Computed values

formula	symmetry	case	measured	theory	remark	result
Cu2Cd2N	P4/mmm	-	-	SCAN	-	electronic density of states near the Fermi level (within about 0.4 eV) 0.335 states/eV per atom
rhombohedral GaInO3	R3c, rhombohedral	+3% biaxial strain in the (0001) plane, other dimensions held	-	GGA-PBEsol	-	strain energy 26.70 meV atom⁻¹; average in-plane stress (σxx + σyy)/2 (tensile > 0) 12.46 GPa
LiZnAuSn	F-43m	-	-	GGA-PBEsol	-	electronic density of states near the Fermi level (within about 0.2 eV) 0.239 states/eV per atom; Fermi velocity averaged over the Fermi surface 10.55 10⁵ m/s; C11 76.55 GPa; C12 79.04 GPa; C44 25.37 GPa
orthorhombic PtSi	Pnma, orthorhombic	+4.5% shear strain between [001] and [100]	-	GGA-PBE	-	average nearest-neighbor distance ⟨dNN⟩ 2.427 Å; minimum distance from Si to its nearest neighbors 2.397 Å; maximum first-shell Si–neighbour separation r_max 2.898 Å
rhombohedral SnGeSeTe	R3m, rhombohedral	+3% uniaxial strain along [0001]	-	r²SCAN	-	strain energy 1.525 meV atom⁻¹; applied uniaxial stress (σ > 0 for tension) 0.539 GPa
hexagonal MoSnS4	P-6m2, hexagonal	-	-	PBE+D3(BJ)	-	unit cell dimension a 3.367 Å; c 11.88 Å; theoretical density 4.884 g/cc; average nearest-neighbor distance ⟨dNN⟩ 2.500 Å
BaMn2As2	I4/mmm	spins alternating (100) planes	BaMn2As2 (I4/mmm): band gap 0.86 eV (single crystal, infrared transmission)	AM05	-	computed bandgap 0.0 eV
tetragonal GaInP2	P-4m2, tetragonal	on the lattice of InGaAs2	unstrained GaInP2 (alloy, F-43m): highest zone-centre phonon 372 cm⁻¹ (infrared transmission)	PET-OMAD-S+D3(BJ) (machine-learned potential)	without LO-TO splitting	top zone-centre optical mode 299 cm-1
Bi2SnTe4	-	two-dimensional crystal, on the lattice of GeBi2Te4	-	MACE-MPA-0 (machine-learned potential)	-	lowest optical-branch frequency at the BZ center (negative for an imaginary mode) 25.64 cm-1
B2 AlIr	Pm-3m, cubic	-	-	vdW-DF-cx	without LO-TO splitting	top zone-centre optical mode 292 cm-1
trigonal AlGaPAs	P3m1, trigonal	-	-	GGA-PBEsol	without LO-TO splitting	top zone-centre optical mode 427 cm-1
wurtzite ZnSe	P63mc	+2.4% biaxial strain in the (10-10) plane	-	Stillinger-Weber (force field)	-	lowest optical-branch frequency at the BZ center (negative for an imaginary mode) 82.50 cm-1
Cu2InAlO4	C2/m	-1% biaxial strain in the (001) plane	-	HSE	-	computed Eg^dir 2.720 eV
orthorhombic Fe3Mo3ZrSi6	Cmm2, orthorhombic	at 20 GPa	-	PW91	not the ground state	electronic density of states near the Fermi level (within about 0.4 eV) 0.734 states/eV per atom
δ1-MoN	-	-3% biaxial strain in the (10-10) plane	-	GGA-PBEsol	-	electronic density of states near the Fermi level (within about 0.2 eV) 0.503 states/eV per atom; Fermi velocity averaged over the Fermi surface 6.560 10⁵ m/s; strain energy 47.71 meV atom⁻¹; average in-plane stress (σxx + σyy)/2 (tensile > 0) -26.89 GPa
trigonal Nb2Se3Te	P-3m1, trigonal	P-3m1 order with 5% unlike pairs	-	PBE+D3(BJ)	-	energy per atom referenced to the P3m1-ordered phase with 20% unlike pairs 7.883 meV atom⁻¹
tetragonal Al2GaNi9	P4/mmm, tetragonal	+3% uniaxial strain along [100]	-	GGA-PBE	-	largest local magnetic moment (spin contribution) 0.250 μB
hexagonal SnTaS2	P63/mmc, hexagonal	-	-	GGA-PBE	without LO-TO splitting	top zone-centre optical mode 377 cm-1
TaNbO5	C2/m	-3.6% uniaxial strain along [010], other dimensions held	-	GGA-PBEsol	-	strain energy 32.68 meV atom⁻¹; applied uniaxial stress (σ > 0 for tension) -19.17 GPa
orthorhombic Co5Ir	Cmmm, orthorhombic	-3% uniaxial strain along [100]	-	DFT-LDA	-	total magnetic moment per atom 1.1 Bohr magnetons per atom
InGaTeSe	Ima2	-	-	MACE-MPA-0 (machine-learned potential)	-	mean atomic volume 30 Å^3/atom
monoclinic Y3LaSi6N8O6	Cm, monoclinic	-	-	GGA-PBEsol	-	theoretical density 4.524 g/cc; average nearest-neighbor distance ⟨dNN⟩ 1.801 Å; unit cell dimension a 10.84 Å; lattice parameter b 10.74 Å; c 4.931 Å; cell angle beta (conventional cell) 90.47 degrees
trigonal Co2Fe	P-3m1, trigonal	-	-	EAM (force field)	-	mean atomic volume 11 Å^3/atom
cubic Fe4N	Pm-3m, cubic	-	formation enthalpy -0.0226 eV/atom (298 K)	MACE-MPA-0 (machine-learned potential)	-	E_f -0.1 eV per atom